Q: What does PET-OMat-S (machine-learned potential) give for a neutral As vacancy (7-fold site) in Ba2Cd2As3 [C2/m] (42-atom cell, from the pure elements)?
A: The ΔE$_{f}$ is 1.9 eV.

Task: estimate the r2SCAN result for Cu$_{2}$GeS$_{3}$ [Cmc2$_{1}$].
Answer: computed VBM–CBM gap 0.7 eV
In experiments on Cu2GeS3 (Cc), the band gap is 1.59 eV (exciton photoluminescence).

Task: estimate the LDA result for ordered Hf$_{0.5}$Ti$_{0.5}$NiSi$_{0.25}$Ge$_{0.75}$ [Cm] (remark: doubtful: it includes the strain energy of another functional's geometry).
Answer: mixing energy relative to HfTiNi$_{2}$Si$_{2}$ and HfTiNi$_{2}$Ge$_{2}$ in the R3m structure 2.480 meV/atom

Q: What does PBEsol give for MgSn5Te6 [C2/m]?
A: The isotropic shear modulus μ (Hill approximation) is 26.91 GPa, the VRH Young's modulus is 67.80 GPa, the Poisson's ratio (Voigt–Reuss–Hill average) is 0.260, the isotropic aggregate V$_{P}$ is 3.624 km/s, the v$_{t}$ (polycrystal) is 2.065 km/s and the Debye temperature from elastic constants is 219.1 K.

Task: estimate the r2SCANh result for a S dopant on an O site (S$_\text{O}$) (site 5 of 7) in beta-BaV$_{2}$P$_{4}$O$_{14}$ (site fraction 1/28) (remark: doubtful).
Answer: computed width of the largest electronic gap close to E$_{F}$ 2.015 eV

Task: estimate the vdW-DF-cx result for a Ge dopant on an As site (GeAs) (site 1 of 4) in CdAl$_{4}$As$_{4}$Se [R3m] (site fraction 1/16) (remark: doubtful: it includes the strain energy of another functional's geometry).
Answer: substitution energy E$_{sub}$ 1.7 eV

Task: estimate the rMS-RPBEl result for a Nb dopant on a Zr site (NbZr) in ordered Hf$_{1.5}$Zr$_{0.5}$Rh [P4mm] (site fraction 1/4) (remark: doubtful: it includes the strain energy of another functional's geometry).
Answer: substitution energy E$_{sub}$ 0.4 eV

Q: What does LDA give for a (1 0 0)-oriented K$_{2}$CdGeO$_{4}$ surface [I$\bar{4}$] (film thickness 14.7 Å)?
A: The VBM depth below vacuum is 5.8 eV.

Q: What does LDA give for a neutral Ge vacancy (VGe) (site 2 of 5) in Ge$_{13}$Si [R3] (Si-rich limit, 42-atom supercell) (remark: doubtful: it includes the strain energy of another functional's geometry)?
A: The ΔE$_{f}$ is 2.9 eV.

Q: What does optB86b-vdW give for MgRuO$_{4}$ [P2/c]?
A: The density of states within about 0.4 eV of the Fermi energy is 0.637 states/eV per atom.

Task: estimate the N12-SX result for a (1 0 0)-oriented BaMgAsF surface [P4/nmm] (film thickness 6.5 Å).
Answer: VBM depth below vacuum 3.7 eV

Task: estimate the r2SCAN result for a (0 1 0)-oriented MnP-type WP surface [Pnma] (film thickness 6.5 Å).
Answer: computed VBM–CBM gap 0.0 eV
In the lab, bulk WP (Pnma) shows a band gap of 0 eV (a metal, no gap).

Q: What does PET-OMat-S (machine-learned potential) give for CrWMn$_{2}$Rh$_{12}$ [I4/mmm]?
A: The v$_{t}$ (polycrystal) is 3.357 km/s and the Debye temperature from elastic constants is 461.9 K.

Task: estimate the PBEsol result for a (0 1 0)-oriented Si surface [C2/m] (7.7 Å thick hydrogen-passivated film).
Answer: electron affinity χ 3.3 eV

Q: What does HSE06 give for KNa2YBr3Cl3 [P1]?
A: The E$_{form}$ is -2.1 eV per atom.

Q: What does r2SCAN give for a P dopant on a Se site (PSe) in Sr$_{3}$SeTe$_{2}$ [C2/m] (site fraction 1/5)?
A: The substitution energy E$_{sub}$ is 3.2 eV.

Q: What does HISS give for the (101) surface of Ag3Cu2 [P4/mmm] (11.1 Å film)?
A: The work function φ is 4.1 eV.

Task: estimate the r2SCAN+D3(BJ) result for a neutral N interstitial defect (N$_\text{i}$) in RhCu$_{2}$Al$_{3}$ [P$\bar{3}$m1] (36 atoms per supercell, pure elements as reference).
Answer: ΔE$_{f}$ 0.9 eV

Q: What does vdW-DF-cx give for lithiotantite (LiTa$_{3}$O$_{8}$)?
A: The E$_{form}$ is -3.1 eV per atom.

Task: estimate the HSE06 result for D019 WIr3 [P63/mmc].
Answer: density of states within about 0.4 eV of the Fermi energy 0.409 states/eV per atom

Q: What does optB86b-vdW give for NbWS$_{3}$Te [Pm]?
A: The density of states within about 0.4 eV of the Fermi energy is 0.494 states/eV per atom.

Q: What does HSE06 give for a (1 0 0)-oriented BaScSn surface [P4/nmm] (film thickness 9.9 Å)?
A: The work function φ is 2.9 eV.

Task: estimate the r2SCAN result for a neutral Ba interstitial in BaMoSbO6 [P312] (27-atom cell).
Answer: maximum atomic displacement in the host lattice 1.502 angstrom

Q: What does MS-B86bl give for an As dopant on a Pt site (AsPt) in Cr3Si-type Mo$_{3}$Pt (6.25% As-doped)?
A: The density of states within about 0.4 eV of the Fermi energy is 0.961 states/eV per atom.